Compound; Symmetry; System; Functional; Remark; Ionization potential [eV]; experiment
ordered K1.5Na1.5Bi; P3m1; (11-20)-oriented surface, thickness t = 14.1 Å; hybrid DFT (HSE06); -; 2.88; -
ordered Mg0.5Cd0.25Zn0.25S; Cm; (010)-oriented surface, thickness t = 4.0 Å; DFT-LDA; -; 6.72; -
Ba2SeH2; P-3m1; (10-11)-oriented surface, thickness t = 17.3 Å; DFT (PBEsol); -; 2.82; -
Ba2AuSb; -; slab model of the (110) surface, ~12 Å thick, indexed on the ordered crystal's axes, outermost Sb replaced by As; MS0; -; 2.87; -
PbCdSn2S4; Pm; two-dimensional (2D) nanosheet, 2L; hybrid DFT (HSE06); doubtful; 2.93; -
gallium selenide; C2/m; two-dimensional (2D) nanosheet, 1-layer-thick film; SOGGA; -; 5.46; GaSe (P-6m2): ionisation energy = 5.4 eV (ultraviolet photoemission in ultrahigh vacuum)
CaSb2F12; C2; two-dimensional (2D) nanosheet, 2L; rVV10; -; 10.73; -
BaTeI; Immm; (010)-oriented surface, thickness t = 13.0 Å; DFT (r2SCAN); -; 5.00; -
CsScGeBr6; P312; (11-20)-oriented surface, thickness t = 7.0 Å; SG4; -; 6.55; -
ScBiS2; -; slab model of the (010) surface, thickness ≈ 7 Å, indexed as {11-20} in the underlying hexagonal cell, Lu substituted for the outermost Sc; DFT (r2SCAN); -; 3.76; -
La3NPBi; P2_1/m; (010)-oriented surface, thickness t = 8.6 Å; DFT (PBEsol); -; 3.05; -
ordered Ga0.4Al0.6As0.2Sb0.8; Cm; (010)-oriented surface, thickness t = 6.4 Å; r2SCAN+D3(BJ)-ATM; -; 5.11; -
KBiSeTe; R3m; (11-20)-oriented surface, thickness t = 8.7 Å; hybrid DFT (HSE06); -; 4.93; -
BaCuPS4; I-4; (100)-oriented surface, thickness t = 13.5 Å; hybrid DFT (HSE06); -; 5.67; -
SnGe2; C2/m; (001)-oriented surface, film thickness: 8.2 Å, termination: H; rMS-RPBEl; -; 4.22; -
SrB2C2; P4/mbm; (100)-oriented surface, thickness t = 13.5 Å; DFT (r2SCAN); -; 4.14; -
ordered PtS0.5SeTe0.5; P2_1; two-dimensional (2D) nanosheet, 4L; DFT (r2SCAN); doubtful; 5.79; -
lanthanum iodide; Cmcm; two-dimensional (2D) nanosheet, 1-layer-thick film; HISS; -; 6.98; -
GaAl2P2Sb; I-4m2; (100) surface, 4.0 Å film; DFT-LDA; -; 5.06; -
Fr2Te3; Cmc2_1; (110)-oriented surface, thickness t = 20.8 Å; rMS-RPBEl; -; 3.89; -
K3NbO2S2; Fmm2; (110)-oriented surface, thickness t = 13.7 Å; hybrid DFT (HSE06); -; 5.88; -
ordered ReS0.5Se1.5; P-1; two-dimensional (2D) nanosheet, 2L; rVV10; -; 5.40; -
BaSn2Te3; P-1; (010)-oriented surface, thickness t = 7.0 Å; SG4; -; 4.89; -
CsScCdCl6; P312; (11-20)-oriented surface, thickness t = 13.3 Å; hybrid DFT (HSE06); -; 8.23; -
BaHgAsF; P4/nmm; (100) surface, 8.9 Å film; DFT (r2SCAN); -; 3.54; -
TiBr2; -; sheet; DFT-LDA; -; 4.54; -
TlCdSbCl6; P312; (11-20)-oriented surface, thickness t = 13.7 Å; TASK; -; 6.96; -
ZnPS3; -; sheet; DFT (r2SCAN); -; 6.72; -
NiAsO4; I41md; (110) surface, 13.2 Å film; GAM; -; 7.20; -
Al4N3P; P3m1; (11-20) surface, 6.5 Å film; DFT (PBEsol); -; 4.92; -
ordered In0.4Ga0.6P0.4Sb0.6; Cm; (010)-oriented surface, thickness t = 8.5 Å; DFT (PBEsol); -; 4.88; -
B5P2AsSb2; Imm2; (010)-oriented surface, thickness t = 6.8 Å; DFT (r2SCAN); -; 4.95; -